Simulation summary

We ran PBEsol on CoSbO4 (Imma, #74) and found that its average volume per atom is 12.1 Å³ per atom.
We ran MACE-MPA-0 (machine-learned potential) on LaGe2NbO8 (I-4m2, #119) and found that its average volume per atom is 13.1 Å³ per atom.
We ran PBEsol on Al2NiRu (P4/mmm, #123) and found that its average volume per atom is 12.5 Å³ per atom.
We ran SevenNet-l3i5 (machine-learned potential) on MgCdS2 (P3m1) and found that its average volume per atom is 24.7 Å³ per atom.
When cubic SrHfO3 (Pm-3m) is calculated with SevenNet-0 (machine-learned potential), the average volume per atom is 14.2 Å³ per atom.
Experimentally, CsGeI3 (R3m) has a volume of 42.79 Å³/atom (293 K, diffraction). When rhombohedral perovskite cesium germanium iodide is calculated with PBEsol, the average volume per atom is 40.6 Å³ per atom.
Experiment gives Ag (Fm-3m) a volume of 17.06 Å³/atom (diffraction). When silver (Ag) is calculated with PBE, the average volume per atom is 17.8 Å³ per atom.
We ran SevenNet-l3i5 (machine-learned potential) on ordered Zr0.25Ti0.75O2 (Cmmm, #65) and found that its average volume per atom is 11.3 Å³ per atom.
We ran PET-OMAD-S (machine-learned potential) on PbPdSr4 (Pmn2_1, #31) and found that its average volume per atom is 34.8 Å³ per atom.
When CrNaSe2 (R-3m) is measured, the volume is 20.50 Å³/atom (300 K, diffraction). When CrNaSe2 (R-3m, #166) is calculated with SevenNet-0 (machine-learned potential), the average volume per atom is 21.1 Å³ per atom.
Measurements on InN (P63mc) find a volume of 15.39 Å³/atom (diffraction). We ran LDA on indium nitride (InN) and found that its average volume per atom is 15.3 Å³ per atom.
We ran PBEsol on NaLaHf2O6 (I-42m) and found that its average volume per atom is 13.0 Å³ per atom.
When ordered Sn0.5Si0.5O2 (Cmmm, #65) is calculated with SevenNet-l3i5 (machine-learned potential), the average volume per atom is 10.1 Å³ per atom.
When BaCaTiRuO6 (Pmmm) is calculated with MACE-MPA-0 (machine-learned potential), the average volume per atom is 12.6 Å³ per atom.
When Ga4Li4SiGe3 (P-43m, #215) is calculated with PBEsol, the average volume per atom is 17.5 Å³ per atom.
Experiment gives MnNiSb (F-43m) a volume of 17.29 Å³/atom (diffraction). We ran PBE on half-Heusler MnNiSb (F-43m, #216) and found that its average volume per atom is 17.2 Å³ per atom.
When InBAl2N4 (Pm, #6) is calculated with PET-OMAD-S (machine-learned potential), the average volume per atom is 10.4 Å³ per atom.
In the lab, Cu3TeS3Cl (R3m) shows a volume of 20.25 Å³/atom (diffraction). When Cu3TeS3Cl (R3m, #160) is calculated with PET-OMat-S+D3(BJ) (machine-learned potential), the average volume per atom is 19.4 Å³ per atom.
When ordered Sn0.5Ge0.5O2 (P-42_1m, #113) is calculated with PBEsol, the average volume per atom is 10.8 Å³ per atom.
When TaWN2 (P-6m2) is calculated with PET-OMAD-S (machine-learned potential), the average volume per atom is 10.4 Å³ per atom.
We ran PBEsol on Cr2LiNaF8 (Immm, #71) and found that its average volume per atom is 11.8 Å³ per atom.
Experiment gives ScAlO3 (Pnma) a volume of 9.30 Å³/atom (293 K, diffraction). When scandium aluminate (ScAlO3) (R3c, #161) is calculated with MACE-MPA-0 (machine-learned potential), the average volume per atom is 10.0 Å³ per atom.
When selenium disulfide (SeS2) (C2, #5) is calculated with MACE-MPA-0+D3(BJ) (machine-learned potential) (remark: doubtful: it relaxed to a cell whose proportions differ from the given one's by over 8%), the average volume per atom is 27.2 Å³ per atom.
When ordered Mg0.5Zn0.5Te (Pmc2_1, #26) is calculated with PET-OMat-S (machine-learned potential), the average volume per atom is 32.1 Å³ per atom.